RuTaSb (#216), keeping the ZrRuSb lattice by DFT (LDA) (remark: without LO-TO splitting) -> top zone-centre optical mode 208 cm-1
PdLuSb (#216), keeping the LuNiSb lattice by DFT-PBEsol (remark: without LO-TO splitting) -> top zone-centre optical mode 206 cm-1
Ga$_2$Y (#191) by PET-OMAD-S (machine-learned potential) -> volume 20.2 Å³ per atom; vs expt.: volume = 21.10 Å³/atom (diffraction)
w-BN, strained +1.5% in shear between [1-100] and [0001] by HSE03 -> computed direct band gap 9.668 eV; vs expt.: BN (hexagonal layered, P63/mmc): smallest direct gap = 6.36 eV (film, 300 K, photocurrent excitation spectroscopy)
rock-salt MgS by r²SCAN+D3(BJ) -> computed band gap E$_g$ 3.49 eV
rock-salt ScAs, P = 4 GPa by DFT-PBEsol -> electron-phonon coupling constant λ 0.115, electron mean free path at 300 K 29.78 nm
Ti$_2$WTa (#216), keeping the TaWMo$_2$ lattice by DFT-r2SCAN (remark: doubtful) -> lowest zone-center optical phonon frequency (negative if imaginary) 151.7 cm-1
zinc-blende AlAs (#216), -1% uniaxial strain parallel to [111] by GW (G0W0@PBE) -> computed direct band gap 2.960 eV; vs expt.: unstrained AlAs (F-43m): smallest direct gap = 3.1 eV (0 K, at zone centre)
rock-salt NaCl, (001) biaxial strain, ε = -0.75% by DFT (LDA) -> strain energy E$_s$ 0.560 meV per atom, average in-plane stress (tensile positive) -0.608 GPa
wurtzite ZnTe, P = 3 GPa by HSE06@PBE -> computed band gap E$_g$ 2.46 eV; vs expt.: ZnTe (P63mc): band gap = 2.3 eV (nanostructure, micro-photoluminescence of single nanowires at room temperature)
A15 V$_3$Si (#223), P = 12 GPa by DFT-r2SCAN -> cell parameter a 4.596 angstrom, mass per unit volume 6.189 g/cm3, mean NN distance 2.366 angstrom, distance from vanadium to the closest atom in its first coordination shell 2.298 angstrom, longest V bond length in the first coordination shell 2.814 angstrom, change in cell volume -5.153 %; vs expt.: V3Si (Pm-3n) at ambient pressure: a = 4.712 Å, density = 5.67 g/cm³ (X-ray)
2H-SnS2 (P-3m1) by PBEsol on HSE06 bands+SOC -> directionally averaged electron mobility at 300 K 76.62 cm2/V·s, μ$_e$,ab (300 K) 81.47 cm2/V·s, mobility of electrons parallel to the c axis at T = 300 K 66.92 cm2/V·s, mean μ$_e$ in the strained plane at 300 K 81.47 cm2/V·s, 300 K electron mobility, perpendicular to the plane of strain 66.92 cm2/V·s, direction-averaged hole drift mobility at 300 K 15.79 cm2/V·s; vs expt.: electron mobility = 51.5 cm²/(V s) (295 K, Hall mobility, highest value in a review's table), electron mobility = 50 cm²/(V s) (single crystal), electron mobility = 46 cm²/(V s) (single crystal, 298 K, n-type, vapor transport, annealed 500 C in sulfur)
ordered In$_{0.5}$Al$_{0.5}$P (#115), -1.2% uniaxial strain parallel to [100] by GW (G0W0@LDA) -> computed band gap E$_g$ 2.19 eV; vs expt.: In0.5Al0.5P (alloy, F-43m): smallest direct gap = 2.61 eV (film, 6e+17 carriers per cm³, p-type cladding layer in laser structure, photoreflectance)
cubic perovskite CaCsF$_3$ by revPBE -> conduction-band effective mass 0.48 m₀
ordered Sn$_{0.5}$Ge$_{0.5}$O$_2$ (#88) by DFT-PBEsol (remark: without LO-TO splitting) -> top zone-centre optical mode 766 cm-1
AlB3N4 (P-4m2) by PBE0@PBE -> computed band gap E$_g$ 5.29 eV
D022 Al$_3$Ti, P = 6 GPa by DFT-PBEsol (remark: without LO-TO splitting) -> top zone-centre optical mode 375 cm-1
rhombohedral NaN$_3$, (0001) biaxial strain, ε = +0.8% by DFT-PBEsol -> lowest zone-center optical phonon frequency (negative if imaginary) 124.9 cm-1
GeO2 (I41/amd) by DFT-PBEsol (remark: without LO-TO splitting) -> top zone-centre optical mode 797 cm-1; vs expt.: GeO2 (rutile, P42/mnm): highest zone-centre phonon = 870 cm⁻¹ (B2g Raman)
Pb$_3$La (#221) by r²SCAN+D3(BJ) -> N(E) within ~0.2 eV of E$_F$ 0.629 states/eV per atom
O3-LiCoO2, -3% (10-10) biaxial strain, out-of-plane dimension fixed by PET-OMAD-S+D3(BJ) (machine-learned potential) -> strain energy E$_s$ 18.72 meV per atom, average in-plane stress (tensile positive) -13.63 GPa
YAg2Al (Fm-3m) by DFT-PBEsol -> computed band gap E$_g$ 0.00 eV
blue gold (In$_2$Au), P = 8 GPa by WC -> N(E) within ~0.2 eV of E$_F$ 0.314 states/eV per atom, average band velocity magnitude at E$_F$ 12.26 10⁵ m/s
Ti$_2$Ni$_3$S$_2$ (#166) by DFT-PBEsol (remark: without LO-TO splitting) -> top zone-centre optical mode 392 cm-1
ordered AlSb$_{0.25}$P$_{0.75}$ (#215) by DFT-PBEsol -> bulk elastic modulus 76 GPa
cristobalite-type BAsO$_4$ by DFT-PBEsol -> bulk elastic modulus 52 GPa; vs expt.: bulk modulus = 49 GPa (powder, high-pressure X-ray diffraction)
WSiAs (#129) by DFT-PBE -> ΔH$_f$ -0.07 eV atom⁻¹
A15 RhV$_3$ by DFT-PBEsol -> bulk elastic modulus 237 GPa
OsSi (Pm-3m) by DFT-r2SCAN (remark: doubtful) -> electron-phonon coupling constant λ 0.182, electron mean free path at 300 K 38.79 nm
Ta2B (P-3m1) by DFT-PBEsol -> mass per unit volume 14.47 g/cm3, mean NN distance 2.237 angstrom, cell parameter a 3.145 angstrom, c 4.994 angstrom, average B-site bond length (6 nearest neighbors) 2.237 angstrom; vs expt.: Ta2B (tetragonal, I4/mcm): density = 15.2 g/cm³
alpha′-InAg$_3$, (001) biaxial strain, ε = -1.5% by DFT-PBEsol (remark: doubtful: the k-mesh, or the interpolation on it, may be too coarse) -> lowest zone-center optical phonon frequency (negative if imaginary) 90.40 cm-1, phonon contribution to the basal-plane electrical resistivity at 300 K 5.311 μΩ·cm, phonon-induced electrical resistivity in the c direction at 300 K 5.069 μΩ·cm, electron-phonon coupling constant λ 0.315, electron mean free path at 300 K 18.32 nm
Nb3Ag (Cmmm) by DFT-r2SCAN -> N(E) within ~0.2 eV of E$_F$ 0.708 states/eV per atom, average band velocity magnitude at E$_F$ 4.612 10⁵ m/s, intraband plasma frequency ω$_p$ (isotropic average) 5.621 eV, ρ$_{0λ}$ averaged over transport directions 9.786 10⁻¹⁶ Ω m²